Simulation summary

| compound | symmetry | case | theory | theoretical smallest direct gap [eV] | observed |
|---|---|---|---|---|---|
| Al2LuO6Y | P4/mmm, no. 123 | - | RPBE | 3.299 | - |
| Na2NbO6Ta | Amm2, no. 38 | - | LDA | 3.708 | - |
| CO4Si | P21, no. 4 | +0.8% isotropic strain within the (010) plane | LDA | 6.748 | - |
| ScInAl4N6 | Cm | - | GGA-PBE | 2.824 | - |
| PbSTe5Zn5 | P3m1, no. 156 | - | r²SCAN | 0.888 | - |
| GaIn2P3 | Imm2, no. 44 | +0.75% strain applied along the [100] axis | HSE06@PBE | 1.797 | - |
| AlGa3P4 | R3m, no. 160 | - | HSEsol | 2.586 | - |
| GeSi5N8 | I-4 | - | PBE0@PBE | 6.115 | - |
| 4H-tin disulfide | P63mc, no. 186 | - | LDA | 1.364 | SnS2 (CdI2 type (C6), P-3m1): smallest direct gap = 2.88 eV (direct transition, optical absorption) |
| GeRu4Si3 | R3, no. 146 | - | SCAN | 0.382 | - |
| Ge5N8Si | F-43m, no. 216 | +1.5% strain applied along the [001] axis | HSE06@PBE | 2.901 | - |
| GeO3Sn | C2/c, no. 15 | - | HSE06@PBE | 2.677 | - |
| silicon carbide | P63/mmc, no. 194 | - | r2SCAN+D3(BJ) | 1.991 | SiC (3C, F-43m): smallest direct gap = 6.0 eV (298 K) |
| hafnium titanate | P21, no. 4 | ε = +3% along [001], all other strain components zero | GGA-PBE | 2.645 | - |
| C2GeSi | P-4m2, no. 115 | -1.5% isotropic strain within the (001) plane | HSE06@PBE | 2.744 | - |
| MgZnO2 | Pmn21 | -0.8% uniaxial strain along [001] | HSE | 3.365 | MgZnO2 (alloy, P63mc): band gap = 4.5 eV (film) |
| baddeleyite-type NOTa | - | -0.75% strain applied along the [100] axis | GGA-PBE | 2.147 | unstrained NOTa (P21/c): smallest direct gap = 2.67 eV (powder, optical) |
| 3R-tungsten disulfide | R3m, no. 160 | (10-10) plane strained biaxially by +2%, remaining dimensions unchanged | optB88-vdW | 1.711 | unstrained WS2 (3R, R3m): smallest direct gap = 2.06 eV (77 K, A exciton transition energy, exciton binding not added) |
| zinc telluride | - | +2.25% isotropic strain within the (001) plane | GW (G0W0@PBE) | 2.034 | unstrained ZnTe (zinc blende, F-43m): band gap = 2.25 eV |
| titanium dioxide | P42/nmc, no. 137 | lattice fixed to that of HfO2 | GW (G0W0@PBE) | 3.225 | unstrained TiO2 (anatase, I41/amd): smallest direct gap = 3.98 eV (experiment quoted from earlier work) |
| Cd3Mg3S5Se | Pmm2 | - | HSEsol | 1.917 | - |
| germanium telluride | - | 2D sheet | HSE | 0.985 | - |
| B12C2Ge | Cm, no. 8 | -1.2% strain applied along the [001] axis | GGA-PBE | 2.530 | - |
| alpha-cesium lead iodide | - | - | GW (G0W0@LDA) | 2.010 | - |
| stishovite (silica) | P42/mnm, no. 136 | - | WC | 5.001 | optical gap = 8.75 eV (single crystal, 290 K, optical absorption threshold) |
| C2GeLi3 | Imm2, no. 44 | lattice fixed to that of Li3SiC2 | HSE06@PBE | 1.710 | - |
| SnSi5 | P21/m | +2% biaxial strain in the (001) plane, other dimensions held | HSE03 | 0.786 | - |
| molybdenum trioxide-II | P21/m, no. 11 | - | r2SCANh | 3.808 | MoO3 (orthorhombic alpha-MoO3, Pnma): smallest direct gap = 3.2 eV (nanostructure, diffuse reflectance spectroscopy) |
| NaInO2 | R-3m | - | revPBE+D3 | 2.046 | band gap = 3.9 eV (powder) |
| GeO4Sn | Cmmm, no. 65 | - | HSE06@PBE | 2.346 | - |
| Mo2Se3Te5W2 | P3m1, no. 156 | - | HSEsol | 1.216 | - |
| Cs2Pb2Br3I3 | Cmmm | +1.5% biaxial strain in the (010) plane, other dimensions held | GGA-PBE | 1.478 | Cs2Pb2Br3I3 (alloy, Pnma): band gap = 2.17 eV (film, 295 K, optical absorption) |